DFT results

Ga2PAs (F-43m, cubic) | GFN1-xTB (tight binding) | volume 23.2 Å³ per atom
FePd2PtNi4 (P4mm), +2.25% uniaxial strain along [001], other dimensions held | DFT-PBE | net magnetic moment 0.83 μB per atom
rock salt magnesium selenide | GW (G0W0 from PBE) | calculated band gap 2.97 eV [experiment: MgSe (zincblende, F-43m): band gap = 4.0 eV]
Nb2Mo2S5Se3 (P3m1, trigonal), (0001)-plane biaxial strain: +1.6% | GFN1-xTB (tight binding) | density of states within about 0.4 eV of the Fermi level 0.559 states/eV per atom
α-cristobalite GeO2 (P41212) | DFT (LDA) | calculated band gap 3.63 eV [experiment: GeO2 (rutile, P42/mnm): band gap = 4.68 eV (10 K, optical absorption)]
δ-AuSn (P63/mmc), -4.5% biaxial strain in the (11-20) plane | SCAN | density of states within about 0.2 eV of the Fermi level 0.322 states/eV per atom | energy relative to the unstrained cell 43.65 meV/atom | mean in-plane stress, positive in tension -6.835 GPa
Tl2CdSnTe4 (I-42m), on the lattice of Tl2CdGeTe4 | DFT-PBE | calculated smallest direct gap 0.464 eV
BaSi (Cmcm), +1.5% biaxial strain in the (001) plane | DFT-PBEsol | longest distance from Ba to its first shell of neighbours 4.207 Å | strain normal to the (001) plane -0.607 %
TiSeTe (P-3m1, trigonal) | PBE+D3(BJ) | density of states within about 0.2 eV of the Fermi level 0.474 states/eV per atom
BaLiTeF (P4/nmm, tetragonal) | PET-MAD-S 1.6+D3(BJ) (machine-learned potential) | elastic constant C44 31.33 GPa | Poisson's ratio (Hill average) 0.236 | longitudinal speed of sound in a polycrystal 3.857 km/s | transverse speed of sound in a polycrystal 2.267 km/s | elastic Debye temperature 258.6 K
KCd4P3 (R-3m, rhombohedral), (0001)-plane biaxial strain: +3% | DFT-PBEsol | lattice constant a 4.458 Å | lattice constant c 34.22 Å | density 4.919 g/cm³ | mean distance to the nearest neighbour 2.692 Å | shortest distance from Cd to its first shell of neighbours 2.543 Å | longest distance from Cd to its first shell of neighbours 2.768 Å [experiment: unstrained KCd4P3 (R-3m): a = 4.353, c = 35.381 Å (200 K, diffraction)]
AlGa3AsP3 (R3m, rhombohedral) | GFN1-xTB (tight binding) | volume 22.4 Å³ per atom
yttrium niobate (I-4m2, tetragonal) | DFT-PBEsol (remark: without LO-TO splitting) | highest zone-center phonon frequency 688 cm⁻¹ [experiment: YNbO4 (M fergusonite (monoclinic), C2/c): highest zone-centre phonon = 815 cm⁻¹ (powder, Raman-active modes only, Raman spectroscopy)]
Fe2Al3Si (Fd-3m, cubic) | DFT-PBE | volume 12.9 Å³ per atom
Sr2ZrRuO6 (I4/m), +1% uniaxial strain along [001] | DFT-PBE | lattice constant a 5.689 Å | lattice constant c 8.248 Å | density 5.766 g/cm³ | mean distance to the nearest neighbour 2.142 Å | shortest distance from Sr to its first shell of neighbours 2.657 Å | longest distance from Sr to its first shell of neighbours 3.125 Å
AuGaCl4 (C2/m), at 1 GPa | PBE+D3(BJ) | calculated smallest direct gap 1.400 eV
La2Ru3Fe3Si4 (P2/m, monoclinic), under uniaxial strain of -0.5% in the [010] direction | DFT-PBE | net magnetic moment 0.35 μB per atom
ThAs2 (P4/nmm) | DFT-PBEsol | density of states within about 0.2 eV of the Fermi level 0.363 states/eV per atom
La2Co3Cu3 (Pmmm, orthorhombic), biaxially strained by +2.4% in the (001) plane, cell otherwise fixed | DFT (LDA) | mean distance to the nearest neighbour 2.689 Å | shortest distance from Co to its first shell of neighbours 2.654 Å | longest distance from Co to its first shell of neighbours 2.997 Å
perovskite-type LaRh3B, under uniaxial strain of +1.5% in the [001] direction | MACE-MPA-0 (machine-learned potential) | energy relative to the unstrained cell 2.019 meV/atom | uniaxial stress, positive in tension 2.725 GPa
Cs5Sr2Bi3 (I4/mmm, tetragonal) | DFT-PBEsol | shear modulus (Hill average) 7.59 GPa | Young's modulus (Hill average) 19.06 GPa | elastic constant C11 23.99 GPa | elastic constant C12 9.18 GPa | elastic constant C13 7.65 GPa | elastic constant C33 20.59 GPa
InGaP2 (R-3m, rhombohedral) | RPBE | density of states within about 0.2 eV of the Fermi level 0.525 states/eV per atom | mean Fermi velocity 6.859 10⁵ m/s
Fe4AsPCl2 (P4mm, tetragonal), (001)-plane biaxial strain: +2% | PBE+D3(BJ) | density of states within about 0.4 eV of the Fermi level 0.681 states/eV per atom | spin polarisation near the Fermi level -11.85 % | largest spin moment on one atom 2.325 μB | mean in-plane stress, positive in tension 2.927 GPa
RbCeOSe (Pmm2, orthorhombic), (001)-plane biaxial strain: +3.6% | PBE+D3(BJ) | net magnetic moment 0.25 μB per atom